{"formula": "ReZr₃Ba₂F₂₀", "sg": "P1, No. 1", "xc": "r2SCAN", "computed band-gap energy [eV]": 2.5}
{"formula": "SnTe3", "sg": "P4/mmm", "xc": "HSE06", "computed band-gap energy [eV]": 0.0}
{"formula": "Ni₂Sr₃O₆", "sg": "I4/mmm, No. 139", "xc": "r2SCAN", "computed band-gap energy [eV]": 0.0}
{"formula": "orthorhombic ZnAs", "xc": "HSE06", "computed band-gap energy [eV]": 0.9, "observed": "band gap = 0.9 eV (diffuse reflectance)"}
{"formula": "Ba5Nb2O9(O2)", "sg": "C2/c", "xc": "r2SCAN+rVV10", "computed band-gap energy [eV]": 3.1}
{"formula": "Ga₅Ag₇", "sg": "C2/m, No. 12", "xc": "r2SCAN+rVV10", "computed band-gap energy [eV]": 0.0}
{"formula": "SnTiSe₃", "sg": "Pnma, No. 62", "xc": "HSE06+D3", "computed band-gap energy [eV]": 0.4}
{"formula": "Pd₂AgF₅", "sg": "C2/m, No. 12", "xc": "HSE06", "computed band-gap energy [eV]": 2.4}